DFT results

Sr2MnO4 (I4/mmm) was studied in rSCAN, where its net magnetization equals 0.00 Bohr magnetons per atom.
Within MACE-MPA-0 (machine-learned potential), In2GeSiO7 (Cm) (+2.25% [001]/[010] shear strain) is found to have an E_strain of 1.418 meV per atom and a tangential stress of 1.558 GPa.
Within GGA-PBEsol, a 2D form of Bi2SeTe2 (uniaxial strain εyy = -2%, y in-plane and ⊥ shortest lattice vector) is found to have a theoretical smallest valence-to-conduction band gap at the same k-point of 1.092 eV.
NiIn4AuSn4 (C2) was studied in GGA-PBE, where its mean atomic volume equals 24.5 Å^3/atom.
Within GGA-PBE, AgCuO2 (C2/m) (-3% biaxial strain in the (001) plane) is found to have a b-axis length of 2.737 Å, a c of 6.038 Å, a mean NN distance of 1.919 Å, a shortest O–neighbor distance in the first coordination shell of 1.855 Å and a maximum first-shell bond length around oxygen of 1.855 Å. Measurements on AgCuO2 (C2/m) find a = 6.062, b = 2.802, c = 5.859 Å (powder X-ray diffraction, on the paper's own axes).
Within PET-MAD-S 1.6 (machine-learned potential), Cs4ClBr3 (Cmmm) is found to have a mean atomic volume of 39.1 Å^3/atom.
Within GW (G0W0@PBE), BaSe3 (P-421m) is found to have a theoretical energy band gap of 1.89 eV. When it is measured, the band gap is 1.6 eV (powder, optical absorption edge).
barium aluminum tantalate (Fm-3m) was studied in GW (G0W0@PBE), where its theoretical energy band gap equals 5.23 eV.
Cs6O2BrI (P4/mmm) was studied in GGA-PBE, where its density equals 4.126 g/cm^3, its mean NN distance equals 3.203 Å, its a-axis length equals 5.930 Å, its c equals 11.86 Å and its average distance from the Cs site to its 2 nearest neighbors equals 2.965 Å.
Within GGA-PBE, orthorhombic tridymite (silicon dioxide) (C222_1) (uniaxial strain ε = +1% along [010]) is found to have a conduction-band effective mass of 0.55 m0. Measurements on SiO2 (amorphous) find an electron mass of 0.5 m_e (film, tunnelling effective mass, thermally grown thin oxide, Fowler-Nordheim tunnelling).
Within GGA-PBEsol, CaMn2As2 (P-3m1) (+1% biaxial strain in the (0001) plane) is found to have a net magnetization of 0.00 Bohr magnetons per atom.
ordered Sc0.4Ga0.2Al0.4N (R-3m) (in the unit cell of Sc2InAl2N5) was studied in GGA-PBEsol, where its conduction-band effective mass equals 0.38 m0.
Within SevenNet-0 (machine-learned potential), CoNiSn2 (Pmma) is found to have a mean atomic volume of 17.3 Å^3/atom.
ordered Mg0.5Cd0.25Zn0.25S (P4mm) was studied in GGA-PBE, where its conduction-band effective mass equals 0.31 m0.
TaPO (P2_1/c) was studied in MACE-MPA-0 (machine-learned potential), where its mean atomic volume equals 14.4 Å^3/atom.
K2AgFeF6 (Fm-3m) (uniaxial strain ε = +2% along [111]) was studied in LDA+U (remark: not the ground state), where its mean atomic volume equals 14.6 Å^3/atom.
Within rSCAN, a 2D form of molybdenum(III) chloride (remark: not the ground state) is found to have a VBM depth below vacuum of 5.79 eV.
ordered Hg0.5Cd0.5S0.5Se0.5 (Pmm2) was studied in GGA-PBEsol (remark: without LO-TO splitting), where its highest optical phonon frequency at Γ equals 251 cm^-1.
ordered In0.5Ga0.25Al0.25Sb (P3m1) (biaxially strained by -3.6% in the (11-20) plane) was studied in GGA-PBEsol, where its DOS near EF (about ±0.2 eV) equals 0.035 states/eV per atom.
Within GGA-PBE, a 2D form of boron nitride (+2.4% in-plane biaxial strain) is found to have an E_vac − E_CBM of 1.41 eV.
Within PET-OMAD-S (machine-learned potential), Y3In2Al3N8 (Cm) (remark: without LO-TO splitting) is found to have a highest optical phonon frequency at Γ of 663 cm^-1.
Within MACE-MPA-0 (machine-learned potential), PbZnSeTe (R3m) is found to have a mean atomic volume of 33.9 Å^3/atom.
Within LAK, ZrNb2N3 (Immm) (in the unit cell of TaNb2N3) is found to have a DOS near EF (about ±0.2 eV) of 0.365 states/eV per atom.
face-centered cubic niobium metal was studied in GGA-PBEsol, where its mean atomic volume equals 18.3 Å^3/atom. In the lab, Nb (Im-3m) shows a volume of 18.07 Å³/atom (diffraction).